Computed values

uranium copper phosphide (UCu2P2) [P-3m1], under biaxial strain of +0.75% in the (10-10) plane | PBEsol+SOC | DOS near E_F (about ±0.2 eV) 0.961 states/eV per atom | largest local spin magnetic moment μ_spin 1.685 μ_B | maximum absolute site-resolved orbital moment m_orb 1.898 μ_B [experiment: unstrained UCu2P2 (P-3m1): ordered moment 2 μB (for U)]
Pd2Pt6Si [Immm], -1% uniaxial strain along [010] | r2SCAN | DOS near E_F (about ±0.2 eV) 0.978 states/eV per atom | E(ε) − E(0) 1.040 meV atom⁻¹ | tension-positive uniaxial stress -2.394 GPa
strontium platinum cobalt silicide (Sr2PtCoSi2) [P-4m2], under biaxial strain of +1.6% in the (001) plane | PBEsol | DOS near E_F (about ±0.2 eV) 0.636 states/eV per atom | average of the two in-plane principal stresses (tension taken as positive) 1.317 GPa
intermetallic MgTaRuCu [F-43m] | vdW-DF3-opt2 | DOS near E_F (about ±0.2 eV) 0.673 states/eV per atom | Fermi velocity averaged over the Fermi surface 3.848 10⁵ m/s
Hf5C4As [Immm] | PBEsol | DOS near E_F (about ±0.2 eV) 0.179 states/eV per atom | Hill-averaged shear modulus G_H 154.3 GPa | modulus of elasticity (Hill average) 372.2 GPa | Hill-averaged Poisson ratio 0.207 | longitudinal wave speed c_L in a polycrystal 5.804 km/s | transverse acoustic velocity v_T in polycrystalline form 3.529 km/s
ZrTiVN3 [P3m1] | r2SCAN | DOS near E_F (about ±0.2 eV) 0.510 states/eV per atom
intermetallic CoIn [Pm-3m] | MS2 | DOS near E_F (about ±0.2 eV) 0.641 states/eV per atom | Fermi velocity averaged over the Fermi surface 5.035 10⁵ m/s | spin polarisation of the electronic states near the Fermi level -35.52 % | largest local spin magnetic moment μ_spin 0.958 μ_B
SbTeO [I4/mmm] | LAK | DOS near E_F (about ±0.2 eV) 0.147 states/eV per atom
intermetallic CrPt4Ni3 [I4/mmm], -2.4% uniaxial strain parallel to [001] | r2SCAN | DOS near E_F (about ±0.2 eV) 0.977 states/eV per atom | spin polarisation of the electronic states near the Fermi level -36.88 % | largest local spin magnetic moment μ_spin 2.859 μ_B
intermetallic WAl2 [P6422] | PBEsol | DOS near E_F (about ±0.2 eV) 0.736 states/eV per atom
VNbWRu3 [P4mm] | r2SCAN | DOS near E_F (about ±0.2 eV) 0.862 states/eV per atom
intermetallic Pt7Ag [Fm-3m] | LDA | DOS near E_F (about ±0.2 eV) 1.364 states/eV per atom
Hf2TlC MAX phase | LDA | DOS near E_F (about ±0.2 eV) 0.255 states/eV per atom
HfV2SiC4 [P3m1], at 16 GPa | PBEsol | DOS near E_F (about ±0.2 eV) 0.504 states/eV per atom
intermetallic FeCo2Ni [I4/mmm] | BLYP | DOS near E_F (about ±0.2 eV) 1.028 states/eV per atom | Fermi velocity averaged over the Fermi surface 3.049 10⁵ m/s | spin polarisation of the electronic states near the Fermi level -71.32 % | largest local spin magnetic moment μ_spin 2.701 μ_B
intermetallic Mg4Au3Sn [R-3m] | r²SCAN+D3(BJ) | DOS near E_F (about ±0.2 eV) 0.281 states/eV per atom
calcium gold arsenide (CaAuAs) [I41md] | HSE06 | DOS near E_F (about ±0.2 eV) 0.194 states/eV per atom
intermetallic CsCd4Bi3 [P4/mmm] | HSE06 | DOS near E_F (about ±0.2 eV) 0.089 states/eV per atom
cobalt chromium selenide (CoCr2Se4) [C2/m], under biaxial strain of +1.5% in the (001) plane | LDA (remark: doubtful) | DOS near E_F (about ±0.2 eV) 0.825 states/eV per atom | spin polarisation of the electronic states near the Fermi level 23.10 % | largest local spin magnetic moment μ_spin 2.521 μ_B
B3N2As [Fmm2], with the lattice vectors of B3N2P | rev-vdW-DF2 | DOS near E_F (about ±0.2 eV) 0.132 states/eV per atom
intermetallic IrAg2CuAl4 [P3m1] | r²SCAN-L | DOS near E_F (about ±0.2 eV) 0.226 states/eV per atom
strontium zirconium gold antimonide (Sr2ZrAu3Sb4) [P-4m2] | HISS | DOS near E_F (about ±0.2 eV) 0.378 states/eV per atom
fct FePt, [110], [001] shear strain component = +1.5% | PBEsol | DOS near E_F (about ±0.2 eV) 0.636 states/eV per atom | Fermi velocity averaged over the Fermi surface 5.076 10⁵ m/s | spin polarisation of the electronic states near the Fermi level -36.31 % | largest local spin magnetic moment μ_spin 2.819 μ_B | E(ε) − E(0) 1.135 meV atom⁻¹ | τ_shear 1.930 GPa [experiment: FePt (P4/mmm): ordered moment 2.8 μB (for Fe, by neutron diffraction, on a bulk sample)]
PbGeP2 [I-42d] | PBEsol | DOS near E_F (about ±0.2 eV) 0.042 states/eV per atom